We ran DFT (PBEsol) on Ga2AlAs3 in C222 and found that its lowest optical-branch frequency at the BZ center (negative for an imaginary mode) is 71.43 cm⁻¹.
We ran revM06 on GaIn₃TeS₃ in Pm and found that its computed minimum vertical band gap is 3.429 eV.
We ran HSE12 on BeCd₂SeTe₂ in P3m1 and found that its computed minimum vertical band gap is 1.730 eV.
We ran DFT (PBEsol) on BiIrTi₆ in Pm-3 and found that its V/N is 16.5 Å^3/atom.
We ran r2SCAN meta-GGA on Y₂KF₇ in Cmmm (on the lattice of KSc2F7) and found that its lowest optical-branch frequency at the BZ center (negative for an imaginary mode) is -182.3 cm⁻¹, its one-third of the trace of the high-frequency dielectric tensor is 2.221 and its mean long-wavelength refractive index is 1.490.
We ran DFT (PBEsol) on Ti3Mo2Rh in P4/mmm (remark: without LO-TO splitting) and found that its highest Γ-point phonon frequency is 302 cm⁻¹.
When Ba2Ge in Fm-3m is calculated with PET-OMAD-S (machine-learned potential), the G_Hill is 13.58 GPa, the isotropic Young's modulus in the Voigt–Reuss–Hill (VRH) scheme is 33.78 GPa, the elastic stiffness constant C11 is 52.32 GPa, the elastic stiffness constant C12 is 6.78 GPa, the elastic stiffness constant C44 is 9.48 GPa and the Voigt-Reuss-Hill Poisson ratio ν_VRH is 0.244.
We ran DFT (PBEsol) on CuK₄P₂S₈ in P-1 and found that its lowest optical-branch frequency at the BZ center (negative for an imaginary mode) is 42.55 cm⁻¹.
When Ta₄CO in C2/m (on the lattice of Ta4CN) is calculated with HISS, the density of states within about 0.2 eV of the Fermi energy is 0.322 states/eV per atom.
We ran PET-OMAD-S (machine-learned potential) on PbHgCu₂S₂Se₂ in Fmm2 and found that its bulk modulus B0 is 60 GPa.
When YAlO3 in R32 is calculated with PET-OMAD-S (machine-learned potential), the elastic stiffness constant C44 is 82.79 GPa, the Voigt-Reuss-Hill Poisson ratio ν_VRH is 0.307, the polycrystalline longitudinal elastic wave velocity vl is 7.781 km s⁻¹, the speed of sound (shear waves, polycrystal) is 4.106 km s⁻¹ and the θD from elastic constants is 608.5 K. When YAlO3 (Pnma) is measured, the longitudinal speed of sound is 8.13 km/s (at room temperature, from the elastic moduli and density). When YAlO3 (perovskite structure, Pnma) is measured, the transverse speed of sound is 4.57 km/s (polycrystal).
When PtSnHfSe₅S in P1 is calculated with BEEF-vdW, the computed bandgap energy is 0.97 eV.
We ran r2SCAN meta-GGA on LaSe₂ in Immm (+2.25% biaxial strain in the (010) plane, other dimensions held) and found that its total (electronic + ionic) dielectric constant is 17.6.
When Cd₂Hg₂CaS₅ in Imm2 is calculated with LAK, the computed bandgap energy is 1.21 eV.
We ran DFT (PBEsol) on Ca2IrCuN2 in Pmmm and found that its V/N is 15.6 Å^3/atom.
We ran HSE06 hybrid DFT on WCo5 in P-62m (on the lattice of CuCo5) and found that its computed bandgap energy is 0.00 eV.